When zinc mercury telluride (Zn₂HgTe₃) (I2₁2₁2₁) is calculated with PET-OMat-S (machine-learned potential), the mean atomic volume is 28.5 A^3/atom.
When intermetallic TaNbMn (Ima2) is calculated with r2SCAN, the mean atomic volume is 15.9 A^3/atom.
When platinum gallium antimonide (Pt₆GaSb) (Fm-3m) is calculated with HSE06, the mean atomic volume is 15.6 A^3/atom.
We ran PET-OMAD-S (machine-learned potential) on rock-salt BaO (Fm-3m) and found that its mean atomic volume is 20.9 A^3/atom.
We ran AM05 on antiperovskite Sr3SnO (Pm-3m) (+0.8% uniaxial strain along [001]) and found that its mean atomic volume is 27.0 A^3/atom.
When PtTe2 (P-3m1) (+0.5% uniaxial strain along [11-20]) is calculated with HSE06, the mean atomic volume is 25.2 A^3/atom. Experiment gives unstrained PtTe2 (P-3m1) a volume of 24.43 Å³/atom (diffraction).
When indium aluminum oxide (InAlO₃) (R3m) (+0.5% uniaxial strain along [11-20]) is calculated with PBEsol, the mean atomic volume is 10.9 A^3/atom.
We ran PBEsol on La₆N₂O₂Se₃S (Cm) and found that its mean atomic volume is 23.1 A^3/atom.
We ran r2SCAN on sodium strontium lead bromide (Na₂SrPbBr₆) (R3) and found that its mean atomic volume is 33.6 A^3/atom.
When rock-salt BaSe is calculated with PBEsol, the mean atomic volume is 35.1 A^3/atom. In the lab, it shows a volume of 35.94 Å³/atom (diffraction).
When potassium rubidium scandium chloride (KRb₂ScCl₆) (R-3) is calculated with r2SCAN, the mean atomic volume is 31.2 A^3/atom.
We ran r2SCAN+D3(BJ)-ATM+SOC on AlB3P2As2 (P3m1) and found that its mean atomic volume is 14.5 A^3/atom.
We ran BLYP on intermetallic HfNb₄ (R-3m) and found that its mean atomic volume is 19.6 A^3/atom.
We ran PBEsol on CdHgZn₂Te₃Se (Cm) and found that its mean atomic volume is 29.6 A^3/atom.
We ran HSE06 on Sn₂GeSi₆C (Cm) and found that its mean atomic volume is 20.7 A^3/atom.
When intermetallic RuIr (P4/nmm) is calculated with LDA, the mean atomic volume is 13.5 A^3/atom.
When intermetallic Hf₂RuZn (Fm-3m) is calculated with LDA, the mean atomic volume is 16.6 A^3/atom.
We ran r2SCAN on magnesium mercury zinc sulfide (Mg₃Hg₂ZnS₆) (P3m1) and found that its mean atomic volume is 23.2 A^3/atom.
When intermetallic Ti₄PtCu (Cmmm) is calculated with MACE-MPA-0 (machine-learned potential), the mean atomic volume is 15.7 A^3/atom.
We ran PBEsol on intermetallic Zr₄Ag₄AlGa₃ (Imm2) (remark: doubtful: it relaxed to a cell whose proportions differ from the given one's by over 8%) and found that its mean atomic volume is 17.9 A^3/atom.
When RbCsMgBrCl₃ (I4mm) (+1% biaxial strain in the (001) plane) is calculated with PBEsol, the mean atomic volume is 30.9 A^3/atom.
We ran r2SCAN on intermetallic CoNi₂Pd (R-3m) and found that its mean atomic volume is 11.9 A^3/atom.
When tantalum niobium carbide (Ta₄Nb₂C₃) (P31m) is calculated with r2SCAN+SOC, the mean atomic volume is 13.9 A^3/atom.
We ran r2SCAN on Sr₂Lu₂AgAuS₆ (Amm2) and found that its mean atomic volume is 22.4 A^3/atom.
We ran BEEF-vdW on Zn4IrCu (I4/mmm) and found that its mean atomic volume is 17.3 A^3/atom.
We ran r2SCAN on Au₈OF₆ (R-3) and found that its mean atomic volume is 15.6 A^3/atom.
We ran SCAN on barium lead nitride (BaPb₂N₂) (P-3m1) and found that its mean atomic volume is 22.1 A^3/atom.
We ran r2SCAN+D3(BJ)-ATM on chalcopyrite CuGaSe₂ (-1.6% uniaxial strain along [100]) and found that its mean atomic volume is 21.5 A^3/atom. In the lab, unstrained CuGaSe2 (I-42d) shows a volume of 21.76 Å³/atom (293 K, diffraction).
When potassium lithium oxide (KLiO) (I4/mmm) is calculated with r2SCAN+rVV10, the mean atomic volume is 19.4 A^3/atom.
When Li2MgCd (Fm-3m) is calculated with vdW-DF-cx, the mean atomic volume is 18.2 A^3/atom.
When HgZn₃Te₂S₂ (Cm) is calculated with r2SCAN+D3(BJ), the mean atomic volume is 24.9 A^3/atom.
We ran PET-MAD-S 1.6 (machine-learned potential) on ordered MgS₀.₅Te₀.₅ (I-42d) and found that its mean atomic volume is 27.6 A^3/atom.